Zr3S5Se (Cm) by r2SCAN+D3(BJ) → calculated density 4.069 g/cm3, nearest-neighbor distance averaged over all atoms 2.566 Å, unit cell dimension a 13.45 Å, b 3.691 Å, unit-cell parameter c 8.713 Å, interaxial angle β in the conventional cell 104.5 degrees
half-Heusler PtTiGe, external pressure of 6 GPa by GW (G0W0@HSE06) → calculated energy gap 1.49 eV
NaLiTe (P4/nmm) by MACE-MPA-0 (machine-learned potential) → mean atomic volume 25.2 Å3/atom; vs experiment: NaLiTe (Pnma): volume 25.07 Å³/atom (diffraction)
Be2Zn3S4Se (I-4m2) by r2SCAN+D3(BJ)-ATM → direction-averaged optical dielectric constant 5.372, n_avg (long-wavelength limit, mean over directions) 2.318, double refraction (ne − no) 0.017